First-principles data

Formula & Space group & System & Method & Remark & E_f [eV/atom] & experiment \\
\hline
IrCo4Pt2 & R3m & - & DFT-PBEsol & - & 0.06 & - \\
Cu4Cd3SnBi4 & P-43m & - & DFT (LDA) & - & 0.17 & - \\
Ti5Al3C & P6_3/mcm & - & PET-OMAD-S (machine-learned potential) & - & -0.47 & - \\
Li2MgZnN2 & R3m & - & DFT-HSE06 & doubtful: it includes the strain energy of another functional's geometry & -0.49 & - \\
KLaZr2O6 & P4/mmm & - & DFT-r2SCAN & - & -3.54 & - \\
Zr2Cu & I4/mmm & - & DFT (LDA) & doubtful: it includes the strain energy of another functional's geometry & -0.11 & formation enthalpy -0.1135 eV/atom (high-temperature calorimetry) \\
TaMoN2 & Pmm2 & Pmm2 configuration, 33% heteroatomic pairs & DFT-r2SCAN & - & -0.86 & - \\
Ga2ZrO5 & Cmcm & - & DFT-r2SCAN & - & -2.65 & - \\
C5H4P2O3Te2 & P-1 & - & rVV10 & - & -0.08 & - \\
Ta2Al & I4/mmm & - & DFT-HSE06 & - & -0.17 & Ta2Al (P42/mnm): formation enthalpy -34.2 kJ/mol (298 K, Knudsen effusion mass spectrometry) \\
Co2Cu2Al3 & I4mm & - & PET-OMat-S (machine-learned potential) & - & -0.33 & - \\
Hf2CN & C2/m & - & DFT-r2SCAN & - & -1.66 & - \\
Au2Al2C3 & R3m & - & DFT-PBEsol & - & 0.83 & - \\
C12H12Br2Cl2CuN2 & P-1 & - & DFT (LDA) & doubtful: it includes the strain energy of another functional's geometry & -0.18 & - \\
ScCu2Co & P4/mmm & - & SevenNet-l3i5 (machine-learned potential) & - & -0.13 & - \\
TaMo3 & Immm & - & DFT-r2SCAN & - & -0.13 & - \\
SbOCl3 & C2/m & - & r2SCAN+D3(BJ) & - & -1.00 & - \\
LaYO3 (lanthanum yttriate) & P3m1 & - & MACE-MPA-0 (machine-learned potential) & - & -3.60 & - \\
Hf3Zr2MnGaSb2 & Amm2 & spins ferromagnetic & DFT-PBEsol & - & -0.39 & - \\
CdCu2I4 & I-42m & - & MACE-MPA-0+D3(BJ) (machine-learned potential) & - & -0.55 & - \\
C8H6Se2 & P2_1/c & - & r2SCAN+D4 & - & 0.10 & - \\
PtC (platinum monocarbide) & R-3m & - & SevenNet-l3i5 (machine-learned potential) & doubtful: it includes the strain energy of another functional's geometry & 1.02 & - \\
ScNi6Bi & P4/mmm & - & DFT-PBEsol & - & -0.16 & - \\
Sr3Mg2Ag2Bi4 & P-3m1 & - & DFT (LDA) & doubtful: it includes the strain energy of another functional's geometry & -0.63 & - \\
Hf3TaP4 & P3m1 & - & DFT-PBEsol & - & -1.21 & - \\
Al7Ni5 & Pmm2 & - & SevenNet-l3i5 (machine-learned potential) & - & -0.41 & - \\
Ir3NiCu2 & P4mm & - & DFT (LDA) & doubtful: it includes the strain energy of another functional's geometry & 0.10 & - \\
NbO2 (niobium(IV) oxide) & Pbca & - & DFT-r2SCAN & - & -2.77 & NbO2 (I41/a): formation enthalpy -790 kJ/mol \\
EuGe2-type barium silicide & - & - & DFT-PBEsol & - & -0.44 & BaSi2 (Pnma): formation enthalpy -36.6 kcal/mol (298 K) \\
HgRu2P & Cmcm & - & DFT-r2SCAN & - & -0.19 & - \\
ScBiS3 & P-1 & P-1 configuration, 58% heteroatomic pairs & PET-OMat-S (machine-learned potential) & - & -1.10 & - \\
LaZn3O4 & Pm-3n & - & DFT-PBEsol & - & -1.72 & - \\